Calculated properties

| compound | symmetry | system | theory | result | measured |
|---|---|---|---|---|---|
| wurtzite MgO (112̄0) | - | 16.5 Å thick | HSE06 | calculated band-gap energy 4.72 eV | bulk MgO (Fm-3m): band gap = 7.8 eV |
| SnMg₂PBr₃ | P4/mmm, No. 123 | - | PBEsol | D(E) averaged from about 0.4 eV below to about 0.4 eV above EF 0.127 states/eV per atom | - |